According to MACE-MPA-0 (machine-learned potential), tetragonal SnBaO2Te [#123] has a shear modulus (Hill average) of 22.81 GPa, a Young's modulus (Hill average) of 60.77 GPa, an elastic constant C11 of 123.6 GPa, an elastic constant C12 of 82.15 GPa, an elastic constant C13 of 24.46 GPa and an elastic constant C33 of 76.04 GPa.

According to PBE+D3, monoclinic ZnCd5S6 [#8] has an electron effective mass of 0.13 electron masses.

At the PET-MAD-S 1.6 (machine-learned potential) level, monoclinic AlGa3In2P6 [#8] (+1.6% biaxial strain in the (100) plane, other dimensions held) shows an energy relative to the unstrained cell of 6.209 meV/atom and a mean in-plane stress, positive in tension of 2.712 GPa.

According to DFT (LDA), trigonal MoWTaP3 [#156] (+1.5% uniaxial strain along [0001]) (remark: doubtful: the k-mesh, or the interpolation on it, may be too coarse) has a density of states within about 0.2 eV of the Fermi level of 0.437 states/eV per atom.

According to DFT-PBE, trigonal ordered MgS0.5Se0.5 [#156] has a density of 2.662 g/cm³, a mean distance to the nearest neighbour of 2.498 Å, a lattice constant a of 4.150 Å, a lattice constant c of 6.678 Å and a mean distance from the Mg site to its 4 nearest neighbours of 2.530 Å.

According to DFT-PBE, C40 tantalum disilicide has a density of states within about 0.2 eV of the Fermi level of 0.350 states/eV per atom.

At the DFT-PBEsol level, monoclinic Ga5InP3As3 [#8] (-2.25% biaxial strain in the (001) plane, other dimensions held) shows a hole mass (harmonic mean over directions) of 0.186 m_e, an energy relative to the unstrained cell of 13.29 meV/atom and a mean in-plane stress, positive in tension of -4.333 GPa.

According to SevenNet-l3i5 (machine-learned potential), trigonal Co2RhRu [#156] has a bulk modulus of 248 GPa.

At the r2SCAN+D3(BJ) level, W4S3Se5 [P3m1] (-1% biaxial strain in the (0001) plane) (remark: doubtful) shows an electron effective mass of 0.42 electron masses.

At the DFT (LDA) level, trigonal Ge2As2Te5 [#164] (+2.4% biaxial strain in the (0001) plane) shows an energy relative to the unstrained cell of 8.661 meV/atom and a mean in-plane stress, positive in tension of 2.211 GPa.

At the PBE+U level, Tb3Gd2Pt3 [P63/mcm] shows a lattice constant a of 8.499 Å and a lattice constant c of 6.294 Å.

According to HSE06@PBE, monoclinic ordered Hf0.5Zr0.5O2 [#7] (-1.5% biaxial strain in the (001) plane) has a calculated band gap of 6.03 eV.

According to DFT-PBEsol, monoclinic Cd3SnSe2Te2 [#12] (+2% biaxial strain in the (001) plane, other dimensions held) (remark: doubtful) has an energy relative to the unstrained cell of 7.296 meV/atom.

At the DFT (r2SCAN) level, ScInO3 [R32] shows a formation energy of -2.81 eV per atom.

At the MACE-MPA-0 (machine-learned potential) level, tetragonal BiScO2Se [#107] (remark: without LO-TO splitting) shows a highest zone-center phonon of 486 cm⁻¹.

According to DFT-PBE, rhombohedral Ni3SO6 [#146] (-0.75% biaxial strain in the (0001) plane) (remark: not the ground state) has a largest spin moment on one atom of 1.580 μB, an energy relative to the unstrained cell of 1.239 meV/atom and a mean in-plane stress, positive in tension of -2.812 GPa.

According to DFT-PBEsol, trigonal VTiSr2Te6 [#164] has a magnetic moment of 0.10 μB per atom.

At the DFT-PBE level, cubic ordered In0.75Sc0.25N [#215] (remark: without LO-TO splitting) shows a highest zone-center phonon of 592 cm⁻¹.

According to DFT (r2SCAN), Pb2SSe [R-3m] (+1.5% biaxial strain in the (0001) plane, other dimensions held) has a lowest optical phonon at the zone centre (negative if imaginary) of -31.63 cm⁻¹.

At the hybrid DFT (HSE06) level, FeSi-type ruthenium monosilicide (remark: doubtful: the step to a band edge, which was taken from another method's bands, may not hold here) shows a calculated band gap of 0.59 eV. Experimentally, it has a band gap of 0.31 eV (activated resistivity).

According to DFT (r2SCAN), rhombohedral ordered ZnSn0.5Si0.5O3 [#146] (+1% biaxial strain in the (11-20) plane) has a lattice constant c of 13.39 Å, a density of 6.230 g/cm³, a mean distance to the nearest neighbour of 1.867 Å, a shortest distance from Sn to its first shell of neighbours of 2.035 Å, a longest distance from Sn to its first shell of neighbours of 2.128 Å and a strain normal to the (11-20) plane of -0.778 %.

At the PBE+SOC level, NbW2CN2 [P-6m2] (-2.4% biaxial strain in the (0001) plane) shows a density of states within about 0.2 eV of the Fermi level of 0.272 states/eV per atom.

According to PET-OMAD-S (machine-learned potential), tetragonal ordered ZrIn1.5Al1.5 [#115] has a shear modulus (Hill average) of 37.71 GPa, a Young's modulus (Hill average) of 99.51 GPa, an elastic constant C11 of 125.3 GPa, an elastic constant C12 of 72.82 GPa, an elastic constant C13 of 75.76 GPa and an elastic constant C33 of 126.2 GPa.

According to DFT-PBE, orthorhombic ordered Zr0.25Ti0.75N [#65] (+1.6% biaxial strain in the (001) plane) has a volume of 10.5 Å³ per atom.